Computed values

DFT (PBEsol) gives zinc-blende GaAs in F-43m (+3% uniaxial strain along [001]) a mean atomic volume of 23 Å³/atom. When unstrained GaAs (F-43m) is measured, the volume is 22.59 Å³/atom (diffraction).
r2SCAN meta-GGA gives In2Ga2P2SbAs in P2 a mean atomic volume of 26 Å³/atom.
DFT (PBEsol) predicts that AgCuGa2Se4 in I-42m has a mean atomic volume of 23 Å³/atom.
HSE06 hybrid DFT gives Mg2LaPd2 in Fmmm a mean atomic volume of 22 Å³/atom.
HSE06 hybrid DFT predicts that GeSn4C in Cm (P = 1.5 GPa) has a mean atomic volume of 25 Å³/atom.
DFT (PBEsol) gives AgSc2In in Pmmm a mean atomic volume of 21 Å³/atom.
TM predicts that TiMnRhSn in F-43m has a mean atomic volume of 15 Å³/atom.
HSE06 hybrid DFT predicts that HfFe5 in F-43m (+3.6% strain applied along the [110] axis) has a mean atomic volume of 14 Å³/atom.